Calculated properties

| formula | symmetry | system | measured | theory | remark | result |
|---|---|---|---|---|---|---|
| HgMg5Se4Te2 | P3m1 | - | - | PBEsol | - | theoretical smallest direct gap 0.519 eV |
| BaVAsO₆ | P3̄1m | - | - | B1WC | doubtful: it includes the strain energy of another functional's geometry | energy relative to the P312 order -21.34 meV/atom |
| CoPt₂ | I4/mmm | ε_biax = -1% in the (001) plane | - | r²SCAN | - | density of states within about 0.2 eV of the Fermi level 0.688 states/eV per atom; mean Fermi velocity 5.489 10⁵ m/s; spin polarisation near the Fermi level -51.52 %; largest spin moment on one atom 2.182 μB |
| Rb₂PdH₆ | Fm3̄m | - | - | PBEsol | - | theoretical band gap 3.41 eV |
| NbAu₂Co | P4/mmm | with the lattice vectors of NbIr₂Co | - | LDA | - | net magnetic moment 0.00 μB per atom |
| Sc₂GeO₄ | R3̄m | under 3 GPa | - | HSE06 | - | theoretical band gap 3.11 eV |
| ScW5 | C2/m | - | - | HISS | - | density of states within about 0.2 eV of the Fermi level 0.530 states/eV per atom |
| VRe₈ | I4/mmm | - | - | PBEsol | - | formation energy 0.16 eV per atom |
| SrRuTeO₆ | P312 | - | - | PBEsol | - | elastic constant C44 41.95 GPa; largest spin moment on one atom 1.447 μB; Poisson's ratio (Hill average) 0.307; longitudinal speed of sound in a polycrystal 5.475 km/s; transverse speed of sound in a polycrystal 2.887 km/s; elastic Debye temperature 397.6 K |
| LiScTaCoCu₂Al₃ | Pm | - | - | PET-OMat-S (machine-learned potential) | without LO-TO splitting | highest zone-center phonon frequency 381 cm⁻¹ |
| Pb₃ZrTiRuO₉ | Amm2 | ε_biax = +2.4% in the (100) plane | - | HSE06 | - | density of states within about 0.4 eV of the Fermi level 0.053 states/eV per atom; spin polarisation near the Fermi level -99.97 %; largest spin moment on one atom 1.244 μB; energy relative to the unstrained cell 9.424 meV/atom; mean in-plane stress, positive in tension 4.420 GPa |
| Ba₂CaS₃ | P3̄m1 | with the lattice vectors of Ba₂SrS₃ | - | HSE06 | - | theoretical smallest direct gap 3.537 eV |
| C₄₀H₂₄S₂ | P1̄ | under 3 GPa | C40H24S2 (P-1): a = 7.505, b = 8.63, c = 11.651 Å (single crystal, 200 K, single-crystal X-ray diffraction, on the paper's own axes) | rVV10 | - | lattice constant a 6.919 Å; lattice constant b 8.222 Å; lattice constant c 11.56 Å; density 1.620 g/cm³; mean distance to the nearest neighbour 1.180 Å; shortest distance from C to its first shell of neighbours 1.083 Å |
| Ge₄Si₇C | P3m1 | ε_biax = +1.5% in the (0001) plane | - | HISS | - | volume 19.5 Å³ per atom |
| CClN | R3m | - | - | LDA | - | lowest optical phonon at the zone centre (negative if imaginary) 155.2 cm⁻¹ |
| Ta₃W₂ | I4/mmm | - | Ta0.6W0.4 (alloy, Im-3m): bulk modulus = 237.9 GPa (298 K, ultrasonic pulse superposition) | r²SCAN | - | bulk modulus 242 GPa |